Simulation summary

When the (110) facet of KNaAu$_{2}$ intermetallic in P4/mmm (5.3 Å film) is calculated with LDA (remark: doubtful: it includes the strain energy of another functional's geometry), the surface energy is 0.34 J/m2. When the (110) facet of MgIn intermetallic in P4/mmm (14.0 Å film) is calculated with PBE, the surface energy is 0.55 J/m2. We ran PBE on neutral antisite Zr on the Pb sublattice in PZT 50/50 in Pmm2 (30-atom cell) and found that its mean outward shift of the defect site's first shell of neighbours is -0.080 Å and its largest shift of a host atom is 1.056 Å. We ran PBEsol on the (001) surface of MoCrSiGe in P21 (9.7 Å film) and found that its density of states within about 0.2 eV of the Fermi level is 0.678 states/eV per atom, its spin polarisation near the Fermi level is 14.11 % and its largest spin moment on one atom is 2.012 μB. When a sheet of GaS in P-6m2 (1 layer) is calculated with LDA, the ionization energy is 6.44 eV. In the lab, GaS (P63/mmc) shows an ionisation energy of 6.5 eV (ultraviolet photoemission in ultrahigh vacuum). We ran PBEsol on a Mg-on-Al substitution (site 1 of 2) in GaAl$_{2}$B$_{2}$N$_{5}$ in Cm (12.5% Mg) and found that its lattice constant a is 15.05 Å, its lattice constant b is 2.860 Å, its lattice constant c is 4.215 Å, its mean distance from the doped site to its 4 nearest neighbours is 1.986 Å and its change in volume per atom is 0.848 %. When a N-on-O substitution (site 1 of 2) in titanium dioxide in Imma (under +3% of biaxial strain in the (100) plane, 2.78% N) is calculated with PBEsol, the lattice constant a is 3.688 Å, the lattice constant b is 3.886 Å, the lattice constant c is 9.839 Å, the mean distance from the doped site to its 3 nearest neighbours is 2.000 Å and the change in volume per atom is 0.357 %. When MoSeTe in P$\bar{3}$m1 is calculated with RPBE, the mean electron mass is 0.55 m_e. When the (010) facet of strontium sulfite in P2$_{1}$/m (15.7 Å film) is calculated with HSE06@PBE, the theoretical band gap is 5.49 eV. We ran PBE on a sheet of WSSe (remark: doubtful) and found that its electron affinity is 3.09 eV. When Ga substituting for Sn in SnO in Pmmn (under -1.6% of biaxial strain in the (100) plane, 25% Ga) is calculated with rev-vdW-DF2, the density of states within about 0.4 eV of the Fermi level is 0.192 states/eV per atom. We ran CHGNet 0.3.0 (machine-learned potential) on the (001) surface of TeO2 in P43212 (9.3 Å film) and found that its surface energy is 0.23 J/m2. When neutral antisite Ti on the Ru sublattice in TiRuO$_{4}$ (titanium ruthenium oxide) in P$\bar{4}$2$_{1}$m (24-atom cell, from the pure elements) is calculated with PBE, the defect formation energy is -5.95 eV. We ran PBEsol on a neutral C vacancy in Si4Ge3C in P-43m (64-atom cell, from the pure elements) and found that its defect formation energy is 1.15 eV. We ran r2SCAN on Ta$_{2}$NbC$_{3}$ (tantalum niobium carbide) in P$\bar{3}$m1 and found that its density of states within about 0.2 eV of the Fermi level is 0.292 states/eV per atom. We ran r²SCAN0 on spinel cadmium chromium selenide in Fd$\bar{3}$m and found that its theoretical band gap is 2.12 eV. Experimentally, it has an optical gap of 1.3 eV (spinel, 298 K). When the (110) facet of beta-cobalt aluminide (8.0 Å film) is calculated with PBEsol, the surface energy is 2.44 J/m2. We ran PBE on the (11$\bar{2}$0) facet of Ga$_{5}$As$_{2}$Sb$_{3}$ in R3m (6.3 Å film) and found that its ionization energy is 4.63 eV. When Os substituting for Ru in EuRu4P12 in Im-3 (1 in 8) is calculated with r2SCAN, the net spin moment of the cell is 13.37 μB and the largest spin moment on one atom is 6.624 μB. When In2Ga4P2Sb3As in P1 is calculated with PBEsol, the volume is 26.3 Å³/atom. When a Cl-on-O substitution (4-fold site) in KNaTa$_{2}$O$_{6}$ (potassium sodium tantalum oxide) in P4/mmm (1 in 24) is calculated with r2SCAN (remark: doubtful: it includes the strain energy of another functional's geometry), the substitution energy is 3.99 eV. When Cd substituting for Li in alpha-LiAlO2 in R-3m (1 in 16) is calculated with LDA, the net spin moment of the cell is 0.924 μB and the largest spin moment on one atom is 0.246 μB. We ran PBEsol on the (010) surface of Ta2O5 in Pmmn (13.0 Å film) (remark: doubtful: the cell's symmetry or starting geometry may have kept it from a lower structure) and found that its electron affinity is 4.70 eV. In the lab, Ta2O5 (phase not stated) shows an electron affinity of 3.3 eV. When a neutral O interstitial in SrMg2 in P63/mmc (36-atom cell) is calculated with LDA, the density of states within about 0.4 eV of the Fermi level is 0.675 states/eV per atom.